Calculated properties

According to r2SCAN, BaMgRh2N2 (space group P4/mmm) (remark: without LO-TO splitting) has a top zone-centre optical mode of 825 1/cm.
At the PBEsol level, PbAl4Sb4S (space group R3m) (remark: without LO-TO splitting) shows a top zone-centre optical mode of 418 1/cm.
At the SevenNet-l3i5 (machine-learned potential) level, Sc2OS (space group R-3m) (remark: without LO-TO splitting) shows a top zone-centre optical mode of 504 1/cm.
According to r2SCAN, rock-salt CdS (space group Fm-3m) (+0.5% biaxial strain in the (110) plane) (remark: without LO-TO splitting) has a top zone-centre optical mode of 139 1/cm. Experiment gives CdS (F-43m) a highest zone-centre phonon of 246 cm⁻¹ (film, 4.1 nm, 100 K, in situ resonant Raman).
According to SG4, K3F2Br (space group Immm) (ε = +4.5% along [100], all other strain components zero) (remark: without LO-TO splitting) has a top zone-centre optical mode of 205 1/cm.
According to PET-OMat-S (machine-learned potential), Ag2HgBr2I2 (space group P1) (remark: without LO-TO splitting) has a top zone-centre optical mode of 132 1/cm.
According to PBEsol, Ga3AlN3Sb (space group Cm) (+1.2% equibiaxial strain in (001)) (remark: without LO-TO splitting) has a top zone-centre optical mode of 601 1/cm.
According to LDA, GaCl2I (space group C2/m) (at 6 GPa) (remark: without LO-TO splitting) has a top zone-centre optical mode of 430 1/cm.
According to PBEsol, HfNb2 (space group Cmcm) (lattice fixed to that of TiNb2) (remark: without LO-TO splitting) has a top zone-centre optical mode of 229 1/cm.
According to r2SCAN, CrAu3 (space group Pm-3m) (remark: without LO-TO splitting) has a top zone-centre optical mode of 177 1/cm.
At the MACE-MPA-0 (machine-learned potential) level, Cu2GaAlTe2Se2 (space group C2) (remark: without LO-TO splitting) shows a top zone-centre optical mode of 299 1/cm.
According to r2SCAN, Ga3NAs2 (space group I-4m2) (+0.5% equibiaxial strain in (001)) (remark: without LO-TO splitting) has a top zone-centre optical mode of 447 1/cm.
At the r2SCAN level, Cd5HgZn2S8 (space group P3m1) (remark: without LO-TO splitting) shows a top zone-centre optical mode of 330 1/cm.
According to HSE06, Ga4BAs5 (space group I-4m2) (uniaxial strain ε = +1% along [100]) (remark: without LO-TO splitting) has a top zone-centre optical mode of 585 1/cm.
At the r2SCAN level, molybdenum phosphide (space group P-6m2) (+3% equibiaxial strain in (11-20)) (remark: without LO-TO splitting) shows a top zone-centre optical mode of 385 1/cm. Experimentally, unstrained MoP (P-6m2) has a highest zone-centre phonon of 409 cm⁻¹ (single crystal, Raman at room temperature).
At the PBEsol level, MgZn4 (space group I4/m) (remark: without LO-TO splitting) shows a top zone-centre optical mode of 252 1/cm.
At the PBEsol level, TaNi2Cu (space group I-4m2) (remark: without LO-TO splitting) shows a top zone-centre optical mode of 240 1/cm.
At the MACE-MPA-0 (machine-learned potential) level, Hf5Mg (space group P4/mmm) (remark: without LO-TO splitting) shows a top zone-centre optical mode of 218 1/cm.
At the SevenNet-0 (machine-learned potential) level, B2 titanium aluminide (space group Pm-3m) (remark: without LO-TO splitting) shows a top zone-centre optical mode of 279 1/cm.
At the r²SCAN+D3(BJ) level, GaAlSe2 (space group P-6m2) (remark: without LO-TO splitting) shows a top zone-centre optical mode of 464 1/cm.
According to PBEsol, VAu4 (space group I4/mmm) (under biaxial strain of +3% in the (001) plane, other dimensions fixed) (remark: without LO-TO splitting) has a top zone-centre optical mode of 224 1/cm.
According to rigid-ion Morse (force field), wadsleyite (magnesium orthosilicate) (space group Imma) (remark: without LO-TO splitting) has a top zone-centre optical mode of 906 1/cm. Experiment gives Mg2SiO4 (Fd-3m) a highest zone-centre phonon of 834 cm⁻¹ (Raman).
According to PBEsol, La2Au (space group P-3m1) (remark: without LO-TO splitting) has a top zone-centre optical mode of 110 1/cm.
According to PBEsol, Mg2Bi2O7 (space group C2/m) (lattice fixed to that of Mg2V2O7) (remark: without LO-TO splitting) has a top zone-centre optical mode of 994 1/cm.
At the PBEsol level, Mn2CoAl (space group F-43m) (uniaxial strain ε = -0.5% along [001]) (remark: doubtful; without LO-TO splitting) shows a top zone-centre optical mode of 382 1/cm.
At the PBEsol level, Ca5Se4Te (space group I4/m) (-1% biaxial strain in the (001) plane) (remark: without LO-TO splitting) shows a top zone-centre optical mode of 232 1/cm.
At the HSE06 level, RbIn4I5 (space group I4/m) (under biaxial strain of +2.25% in the (001) plane, other dimensions fixed) (remark: without LO-TO splitting) shows a top zone-centre optical mode of 97 1/cm.
According to HSE06, Ba2HFCl2 (space group P-4m2) (remark: without LO-TO splitting) has a top zone-centre optical mode of 832 1/cm.
At the PET-OMAD-S (machine-learned potential) level, PbSiGe6 (space group I-4) (+2% equibiaxial strain in (001)) (remark: without LO-TO splitting) shows a top zone-centre optical mode of 338 1/cm.
According to r2SCAN, TaAs (space group I41md) (remark: without LO-TO splitting) has a top zone-centre optical mode of 258 1/cm. As measured, TaAs (I41md) has a highest zone-centre phonon of 260.9 cm⁻¹ (non-centrosymmetric body-centred tetragonal, single crystal, 300 K, polarized Raman scattering).
At the r2SCAN level, elpasolite cesium silver bismuth chloride (remark: without LO-TO splitting) shows a top zone-centre optical mode of 275 1/cm. In the lab, it shows a highest zone-centre phonon of 282 cm⁻¹ (powder, Raman).
According to r²SCAN+D3(BJ), hafnium ditelluride (space group R-3m) (remark: without LO-TO splitting) has a top zone-centre optical mode of 189 1/cm.